Benchmark for D019 WIr3 (P63/mmc)

### Volume
| source | value | notes |
|---|---|---|
| vdW-DF2 | 15.92 Å³/atom | calculated |
| PBEsol | 14.29 Å³/atom | calculated |
| vdW-DF3-opt2 | 14.52 Å³/atom | calculated |
| optB86b-vdW | 14.56 Å³/atom | calculated |
| HSE06 | 14.24 Å³/atom | calculated |
| PBE | 14.72 Å³/atom | calculated |
| TPSS | 14.49 Å³/atom | calculated |
| MACE-MPA-0 (machine-learned potential) | 14.67 Å³/atom | calculated |
| PET-OMAD-S (machine-learned potential) | 14.29 Å³/atom | calculated |
| r²SCAN+rVV10 | 14.33 Å³/atom | calculated |
| BEEF-vdW | 14.83 Å³/atom | calculated |
| LDA | 14 Å³/atom | calculated |
| mBEEF | 13.9 Å³/atom | calculated |
| r²SCAN | 14.44 Å³/atom | calculated |
| lab | 14.35 Å³/atom | diffraction |

### Lattice constant c
| source | value | notes |
|---|---|---|
| PBEsol | 4.385 Å | calculated |
| r²SCAN | 4.399 Å | calculated |
| lab | 4.394 Å | powder, time-of-flight neutron diffraction |

### Lattice constant a
| source | value | notes |
|---|---|---|
| PBEsol | 5.49 Å | calculated |
| r²SCAN | 5.51 Å | calculated |
| lab | 5.499 Å | powder, time-of-flight neutron diffraction |
| lab | 5.496 Å | diffraction |